Simulation summary

Task: estimate the AM05 result for SiGe in Cm.
Answer: formation energy 0.02 eV/atom

Task: estimate the PBE result for Ge2 O8 Pb1 Si1 in No. 5 (+0.5% uniaxial strain along [100]).
Answer: lattice constant a 7.120 Å, lattice constant b 7.096 Å, lattice constant c 7.759 Å, density 4.308 g/cm³, mean distance to the nearest neighbour 1.751 Å and shortest distance from Si to its first shell of neighbours 1.648 Å

Task: estimate the WC result for F4 Li1 Mg1 Rb1 in No. 123.
Answer: electron effective mass 0.57 m_e

Q: What does PBE give for alpha-magnesium antimonide?
A: The elastic constant C44 is 13.45 GPa, the Poisson's ratio (Hill average) is 0.326, the longitudinal speed of sound in a polycrystal is 4.032 km/s, the transverse speed of sound in a polycrystal is 2.046 km/s and the elastic Debye temperature is 228.7 K.
In experiments on Mg3Sb2 (P-3m1), the longitudinal speed of sound is 3.79 km/s, the transverse speed of sound is 1.98 km/s and the Debye temperature is 241 K (single crystal, calorimetric, T^3 term of low-temperature heat capacity).